| Formula | Space group | Case | Method | Remark | Volume [Å³/atom] | measured |
|---|---|---|---|---|---|---|
| Pd2NiB3 | Cmcm | +3% axial strain in the [010] direction | CHGNet 0.3.0 (machine-learned potential) | - | 9.9 | - |
| Ag (silver) | Fm-3m | - | LDA | - | 16.0 | volume = 17.05 Å³/atom (293 K, diffraction) |
| Cd4ZnTe5 | Imm2 | -2% biaxial strain in the (001) plane | bond-order (force field) | - | 32.0 | - |
| ordered WSe1.25Te0.75 | Cm | (100) plane strained biaxially by +0.8% | SevenNet-0+D3(BJ) (machine-learned potential) | - | 22.3 | - |
| Sr2SCl2 | Ibam | - | MACE-MPA-0 (machine-learned potential) | - | 34.6 | - |
| PdPtCo2O4 | C2/m | (100) plane strained biaxially by +3% | PET-OMAD-S (machine-learned potential) | - | 10.5 | - |
| Ag4AlVO6 | F222 | +1% axial strain in the [010] direction | PBE | - | 12.5 | - |
| KNbCl6 (potassium hexachloroniobate(V)) | F-43m | (001) plane strained biaxially by +0.8% | PBE+D3(BJ) | - | 29.6 | - |
| ordered Ga1.5Al0.5O3 | R3 | (0001) plane strained biaxially by +3% | PBE | - | 10.2 | - |
| MgCdZnO3 | P3m1 | - | PBE | - | 11.1 | - |
| ordered NiGe0.25Si0.75 | P21 | P = 8 GPa | PBEsol | - | 11.7 | - |
| Hf3NbN4 | Pm-3m | - | SevenNet-l3i5 (machine-learned potential) | - | 11.5 | - |
| ZrTaSi2 | Pmmn | - | PBE | - | 17.2 | - |
| Fe5Pd2PtNi2 | P4mm | - | PBEsol | - | 12.3 | - |
| ordered WGe0.5Si1.5 | I41md | -1% axial strain in the [001] direction | MACE-MPA-0 (machine-learned potential) | - | 13.8 | - |
| HfSSe | P3m1 | +1.5% biaxial strain in the (0001) plane | LDA | - | 22.6 | - |
| SrPbCrNbO6 | F-43m | - | MACE-MPA-0 (machine-learned potential) | - | 13.1 | - |
| PdSi (palladium monosilicide) | F-43m | P = 12 GPa | r²SCAN | - | 18.0 | PdSi (Pnma) at ambient pressure: volume = 14.51 Å³/atom (diffraction) |
| ordered CdS0.6Se0.4 | Cm | (001) plane strained biaxially by -3% | Stillinger-Weber (force field) | - | 24.9 | - |
| ordered NaCl0.6I0.4 | C2/m | (001) plane strained biaxially by +1% | PET-OMAD-S (machine-learned potential) | - | 26.8 | - |
| ordered W0.5Mo0.5N | P-3m1 | (0001) plane strained biaxially by +3.6% | PBEsol | - | 10.3 | - |
| ordered ZnS0.5Se0.5 | P3m1 | - | PW91 | - | 21.7 | - |
| fluorite-type SrCl2 | Fm-3m | - | PBEsol | - | 27.6 | volume = 28.30 Å³/atom (diffraction) |
| CdGeAs2 (cadmium germanium arsenide) | Aem2 | (100) plane strained biaxially by +0.8% | PET-MAD-S 1.6 (machine-learned potential) | - | 25.7 | - |
| InAlO3 | Cc | +3% axial strain in the [010] direction | PET-MAD-S 1.6+D3(BJ) (machine-learned potential) | - | 14.9 | - |
| ordered SnS1.25Se0.75 | Cm | -1.2% axial strain in the [010] direction | PBEsol | - | 24.1 | - |
| TiWN2 | P-6m2 | (0001) plane strained biaxially by +1% | SevenNet-l3i5 (machine-learned potential) | doubtful: it relaxed to a cell whose proportions differ from the given one's by over 8% | 10.0 | - |
| LiIrF6 | R-3 | - | PBE | - | 13.7 | volume = 12.60 Å³/atom (diffraction) |
| tetrataenite (NiFe) | - | (110) plane strained biaxially by +1% | PBEsol | - | 10.8 | unstrained NiFe (P4/mmm): volume = 11.49 Å³/atom (diffraction) |
| MgCrNiO4 | Pmmn | - | PBE+U | - | 10.6 | - |
| ordered Si0.25Ge0.75O2 | Immm | - | MACE-MPA-0 (machine-learned potential) | - | 9.3 | - |
| Ti2NbVO8 | Pmmm | (100) plane strained biaxially by -2% | PBEsol | - | 10.3 | - |